First-principles data

Calculations on FePdS2 (P-6m2) (at a pressure of 16 GPa) with LDA yield an electronic density of states near the Fermi level (within about 0.2 eV) of 0.821 states/eV per atom and a mean magnitude of the group velocity on the Fermi surface of 2.840 10⁵ m/s.

Calculations on CGeSi3 (C2/m) with r2SCAN yield an electronic density of states near the Fermi level (within about 0.2 eV) of 0.094 states/eV per atom.

Calculations on GdNiGe (P6_3/mmc) with PET-OMat-S (machine-learned potential) (remark: doubtful: it relaxed to a cell whose proportions differ from the given one's by over 8%) yield a lowest Γ-point phonon frequency excluding acoustic modes (imaginary reported as negative) of 38.08 cm⁻¹.

With r2SCAN, we obtain for Ca2MnSbO6 (C2/m) (+3.6% [001]/[010] shear strain) (remark: not the ground state) a mh* (harmonic average over directions) of 1.406 m_0, a max. atomic spin moment ms of 3.407 μB, an elastic strain energy of 3.936 meV atom⁻¹ and a tangential stress of 2.962 GPa.

Calculations on Gd2Ag2In (P4/mbm) with HSEsol yield a net magnetic moment μ of 3.0 Bohr magnetons per atom.

With LDA, we obtain for CV2 (P-3m1) (+2% (11-20) biaxial strain) an electronic density of states near the Fermi level (within about 0.2 eV) of 0.553 states/eV per atom, a mean magnitude of the group velocity on the Fermi surface of 2.022 10⁵ m/s, an elastic strain energy of 12.96 meV atom⁻¹ and a direction-averaged in-plane stress σip (positive for tension) of 9.803 GPa.

Calculations on LaIn2O4 (Cmcm) with SevenNet-0 (machine-learned potential) yield a heat of formation of -2.0 eV atom⁻¹.

With MACE-MPA-0+D3(BJ) (machine-learned potential), we obtain for C2H7N3O2 (P-1) (+1.2% (010) biaxial strain) an elastic strain energy of 0.249 meV atom⁻¹ and a direction-averaged in-plane stress σip (positive for tension) of 0.338 GPa.

Calculations on Mo2Ag2CoAl3 (P4mm) with PET-OMat-S (machine-learned potential) (remark: without LO-TO splitting) yield a highest-frequency Γ mode without LO–TO splitting of 368 cm⁻¹.

With PET-OMat-S+D3(BJ) (machine-learned potential), we obtain for ordered K0.25Rb0.75LiTe (Fmm2) a volume of 30 Å^3/atom.

Calculations on ZnBr3 (C2) (constrained to the CdBr3 lattice) with HSE06 (remark: doubtful) yield an electron band mass of 2.45 m_0.

Calculations on V2Pb (I4/mmm) with PET-OMat-S (machine-learned potential) yield a volume of 17 Å^3/atom.

Calculations on MgDy2S3 (P-3m1) with PBEsol+U yield a net magnetic moment μ of 1.7 Bohr magnetons per atom.

With LDA+SOC, we obtain for 1T-tantalum disulfide a volume of 18 Å^3/atom. Experimentally, TaS2 (Fmm2) has a volume of 35.06 Å³/atom (diffraction).

With r2SCAN, we obtain for bismuth tungstate (C2/m) (-3% biaxial (100) strain at constant perpendicular cell length) an average nearest-neighbour interatomic distance of 2.030 Å, a distance from bismuth to the closest atom in its first coordination shell of 2.263 Å and a largest Bi–ligand distance in the first coordination shell of 2.623 Å.

With HSE06, we obtain for Nb7Ni (R-3m) (+0.5% uniaxial deformation along [11-20]) a volume of 17 Å^3/atom.

Calculations on divanadium nitride (I4_1/amd) with HISS yield a calculated bandgap energy of 0.0 eV.

With HSE06, we obtain for Y3LuSc2O9 (P3m1) a volume of 13 Å^3/atom.

Calculations on ZnSb2O6 (C2/m) with HSE06 yield a lattice parameter a of 9.920 Å, a lattice parameter b of 3.823 Å, a lattice constant c of 6.585 Å, a density ρ of 6.077 g/cm3, an average nearest-neighbour interatomic distance of 1.934 Å and a β (conventional cell) of 117.6 deg. As measured, ZnSb2O6 (ordoñezite, P42/mnm) has a density of 6.73 g/cm³ (calculated from X-ray cell).

With GFN1-xTB (tight binding), we obtain for TiPt2S2Se4 (P-3m1) (remark: doubtful: it relaxed to a cell whose proportions differ from the given one's by over 8%) a volume of 18 Å^3/atom.

With PBEsol, we obtain for W3Sn (Pm-3n) a heat of formation of 0.3 eV atom⁻¹.

With BLYP, we obtain for Lu4Pd5In (P4/mmm) (constrained to the Sc4Pd5In lattice) an electronic density of states near the Fermi level (within about 0.2 eV) of 0.532 states/eV per atom.

With LDA, we obtain for HfNbS4 (P-3m1) (+2.4% uniaxial strain along [1-100]) an electronic density of states near the Fermi level (within about 0.4 eV) of 0.380 states/eV per atom.

With PBEsol, we obtain for Ba2BiTaO6 (R-3) (+2.4% shear strain between [1-100] and [0001]) an elastic strain energy of 0.473 meV atom⁻¹ and a tangential stress of 0.865 GPa.

With HSE06, we obtain for SrZn4Sn (F-43m) (remark: doubtful: it includes the strain energy of another functional's geometry) a heat of formation of 0.0 eV atom⁻¹.

With OFR2, we obtain for Au4In3Sn3Sb2 (R3m) (+1% biaxial strain in the (0001) plane, other dimensions held) an electronic density of states near the Fermi level (within about 0.4 eV) of 0.443 states/eV per atom.

Calculations on Ti3Ni3GeSi2 (Imm2) with LDA (remark: doubtful: it includes the strain energy of another functional's geometry) yield a heat of formation of -0.8 eV atom⁻¹.

Calculations on NbWRh6 (P-3m1) with PET-OMat-S (machine-learned potential) yield a heat of formation of -0.4 eV atom⁻¹.

With SevenNet-l3i5+D3(BJ) (machine-learned potential), we obtain for C6H9GaF3NO (P2_1/c) a lowest Γ-point phonon frequency excluding acoustic modes (imaginary reported as negative) of 27.86 cm⁻¹.

Calculations on hemusite (Cu6SnMoS8) (at a pressure of 2 GPa) with PET-OMat-S+D3(BJ) (machine-learned potential) yield a volume of 18 Å^3/atom.

With LDA, we obtain for Ta8Ru3Cd (P4/mmm) (remark: doubtful: it includes the strain energy of another functional's geometry) a heat of formation of -0.1 eV atom⁻¹.

Calculations on ordered Sn0.25Ge0.75 (P-4m2) with PBEsol yield a heat of formation of 0.0 eV atom⁻¹.